Calculated properties

When orthorhombic diindium trisulfide in Imm2 (+2% [100] uniaxial strain, lateral dimensions fixed) is calculated with HSE06 hybrid DFT, the calculated bandgap energy is 1.88 eV. In experiments on unstrained In2S3 (β, I41/amd), the band gap is 2.0 eV (direct).
When tetragonal Ge2N2O in I4/mmm is calculated with MS1, the calculated bandgap energy is 0.00 eV.
When monoclinic AgCu2Ir2 in C2/m is calculated with HSE03, the calculated bandgap energy is 0.00 eV.
When orthorhombic Pb2CdS3 in Immm (-0.8% biaxial strain parallel to (001)) is calculated with v2-sregTM, the calculated bandgap energy is 0.74 eV.
We ran rev-vdW-DF2 on Y2Se3 in R-3m (on the lattice of Sc2Se3) and found that its calculated bandgap energy is 1.03 eV.
We ran HSE06 hybrid DFT on Au2InAlTe4 in I-4 (on the lattice of Ag2InAlTe4) and found that its calculated bandgap energy is 0.47 eV.
We ran HISS on cubic La4O in Pm-3m (-1.6% biaxial strain parallel to (110)) and found that its calculated bandgap energy is 0.00 eV.
We ran HSE06 hybrid DFT on rhombohedral Al3Ga4N7 in R3m and found that its calculated bandgap energy is 3.61 eV.
When hexagonal AlCuNb in P63/mmc is calculated with HSE06 hybrid DFT, the calculated bandgap energy is 0.00 eV.
We ran PBEsol+DMFT on orthorhombic TiHf3C4 in Pmmm and found that its calculated bandgap energy is 0.00 eV.
We ran evGW0@r2SCAN on monoclinic HgCdZn2S3Se in Pm and found that its calculated bandgap energy is 1.63 eV.
We ran HSE06 hybrid DFT on Heusler Co2MnSb in Fm-3m (at 1.5 GPa) and found that its calculated bandgap energy is 0.00 eV.
We ran HSE06 hybrid DFT on tetragonal InAlO2 in I4mm and found that its calculated bandgap energy is 3.40 eV.
We ran DFT (PBEsol) on LaFe2Ga2 in I4/mmm and found that its calculated bandgap energy is 0.00 eV.
When BaAgBiS3 in P21/m is calculated with HISS, the calculated bandgap energy is 2.12 eV.
We ran HSEsol on monoclinic AgCuGe4P6 in Cm (remark: doubtful) and found that its calculated bandgap energy is 0.29 eV.
When scheelite-type sodium bismuth double tungstate in I-4 is calculated with DD-r2SCANH+SOC, the calculated bandgap energy is 4.46 eV. When NaBiW2O8 (alloy, I41/a) is measured, the band gap is 3.6 eV (10 K, optical transmission).
We ran LDA+U on tetragonal AlZnBO4 in I-4 and found that its calculated bandgap energy is 4.75 eV.
We ran DFT-LDA on tetragonal lead(II) titanate (ε_biax = +2% in the (110) plane, all other strains zero) (remark: doubtful: it relaxed to a cell whose proportions differ from the given one's by over 8%) and found that its calculated bandgap energy is 1.57 eV.
When monoclinic V3HfS3Se5 in Pm is calculated with HISS, the calculated bandgap energy is 0.00 eV.
When hexagonal CuNbB in P-62m is calculated with DFT (PBEsol), the calculated bandgap energy is 0.00 eV.
When tetragonal Fe2LaGe2 in I4/mmm is calculated with DFT (PBEsol), the calculated bandgap energy is 0.00 eV. Experimentally, it has a band gap of 0 eV (a metal, no gap).
We ran HSE06 hybrid DFT on Hf2TaV3N6 in R32 (on the lattice of Hf2TaNb3N6) and found that its calculated bandgap energy is 0.00 eV.
We ran BEEF-vdW on monoclinic Sn2ZrS2Se4 in C2/m and found that its calculated bandgap energy is 0.30 eV.